SnPtS4 (P2/m), +2% biaxial strain in the (001) plane, other dimensions held by GW (G0W0 from PBE) -> theoretical band gap 1.6 eV
Li$_{3}$NbO$_{4}$ (Pnma) by PET-OMat-S+D3(BJ) (machine-learned potential) -> bulk modulus 57 GPa
W$_{2}$MoGeSi$_{5}$ (Cm) by LDA (remark: doubtful) -> density of states within about 0.2 eV of the Fermi level 0.108 states/eV per atom
TlNbGe$_{2}$ (P6$_{3}$mc) by r²SCAN -> density of states within about 0.2 eV of the Fermi level 0.462 states/eV per atom
Ti$_{3}$Al$_{3}$C$_{5}$ (P6$_{3}$/mmc), ε$_{biax}$ = +1% in the (0001) plane by PBEsol -> volume 11 Å³ per atom
low cristobalite (SiO$_{2}$), ε$_{biax}$ = +2% in the (100) plane by HSE06@PBE -> theoretical smallest direct gap 7.340 eV [measured: unstrained SiO2 (P42/mnm): optical gap 8.75 eV (single crystal, 290 K, optical absorption threshold)]
rock-salt LaSb (Fm$\bar{3}$m), ε$_{biax}$ = -1% in the (001) plane by rSCAN (remark: doubtful) -> density of states within about 0.2 eV of the Fermi level 0.088 states/eV per atom
orthorhombic ZnSb (Pbca), uniaxially strained by +2% along [100] by GLLB-SC -> theoretical smallest direct gap 0.499 eV
B2 AuLi by r²SCAN -> density of states within about 0.2 eV of the Fermi level 0.220 states/eV per atom, elastic constant C11 57.46 GPa, elastic constant C12 64.17 GPa, elastic constant C44 42.14 GPa
PbCrSi (C2) by PBEsol -> volume 19 Å³ per atom
LiCd$_{5}$O$_{3}$F$_{5}$ (R3m) by SevenNet-0 (machine-learned potential) -> energy of formation -1.7 eV per atom
Al$_{2}$PAs (P3m1), ε$_{biax}$ = +1% in the (0001) plane by r²SCAN -> lowest optical phonon at the zone centre (negative if imaginary) 53.02 cm⁻¹, mean electronic relative permittivity 7.803, long-wavelength refractive index (mean over directions) 2.793, birefringence (extraordinary less ordinary index) -0.018
rock-salt InN (Fm$\bar{3}$m) by LDA -> bulk modulus 188 GPa [measured: bulk modulus 170 GPa]
Zr5Ge3 (P63/mcm), +3% uniaxial strain along [0001], other dimensions held by PBEsol (remark: doubtful) -> energy relative to the unstrained cell 12.41 meV/atom
In3AlN4 (Pc), -1% biaxial strain in the (001) plane by PBEsol -> energy relative to the unstrained cell 2.524 meV/atom, mean in-plane stress, positive in tension -2.675 GPa
HgS (P3$_{1}$21), P = 4 GPa by PBEsol (remark: doubtful) -> mean distance to the nearest neighbour 2.681 Å, shortest distance from Hg to its first shell of neighbours 2.681 Å, longest distance from Hg to its first shell of neighbours 2.711 Å
Ca3SSe2 (P3m1) by PBE -> bulk modulus 50 GPa
SiGe (I$\bar{4}$m2) by PBEsol -> volume 17 Å³ per atom
Janus SnSSe by optB88-vdW -> energy of formation -0.4 eV per atom
Ge$_{6}$SSe$_{2}$Te$_{3}$ (C2/m), P = 6 GPa by PBE -> longest distance from Se to its first shell of neighbours 2.765 Å, change in volume -8.801 %
TiSiN$_{2}$O (Cc) by SevenNet-0+D3(BJ) (machine-learned potential) -> shear modulus (Hill average) 38.88 GPa, Young's modulus (Hill average) 101.4 GPa, Poisson's ratio (Hill average) 0.304, longitudinal speed of sound in a polycrystal 6.998 km/s, transverse speed of sound in a polycrystal 3.716 km/s, elastic Debye temperature 511.1 K
HfWO$_{5}$ (Pmn2$_{1}$) by HSE06@PBE -> theoretical smallest direct gap 2.505 eV
In$_{3}$Te$_{4}$ (R$\bar{3}$m), +2.4% equibiaxial strain in (0001), other strain components zero by PBE+D3(BJ) -> density of states within about 0.2 eV of the Fermi level 0.234 states/eV per atom, energy relative to the unstrained cell 10.56 meV/atom, mean in-plane stress, positive in tension 2.216 GPa
TiGeO$_{4}$ (Cmmm) by HSE06 -> theoretical band gap 2.8 eV
TiLi$_{3}$ (Pm$\bar{3}$m) by PBE -> volume 18 Å³ per atom
PbHfCSn (P3m1) by rev-vdW-DF2 -> density 9.472 g/cm³, mean distance to the nearest neighbour 2.432 Å, lattice constant a 3.469 Å, lattice constant c 26.06 Å, mean distance from the Hf site to its first shell of neighbours 2.120 Å
PdPtAl4 (R-3m), at 7.5 GPa by PET-MAD-S 1.6 (machine-learned potential) -> volume 16 Å³ per atom
La$_{2}$FeMnO$_{6}$ (Fm$\bar{3}$m) by LDA -> theoretical band gap 0.0 eV
LuAgPF (R3m) by PET-MAD-S 1.6+D3(BJ) (machine-learned potential) -> energy of formation -1.7 eV per atom
Ba$_{2}$TiSnO$_{6}$ (Pmm2), ε$_{biax}$ = -1.5% in the (001) plane by PBE -> energy relative to the unstrained cell 5.722 meV/atom, mean in-plane stress, positive in tension -4.477 GPa
Bi2S3 (R-3m) by MACE-MPA-0+D3(BJ) (machine-learned potential) -> bulk modulus 30 GPa [measured: Bi2S3 (Pnma): bulk modulus 36.6 GPa]
V$_{3}$CdN (Pm$\bar{3}$m) by SevenNet-0 (machine-learned potential) -> lowest optical phonon at the zone centre (negative if imaginary) 80.81 cm⁻¹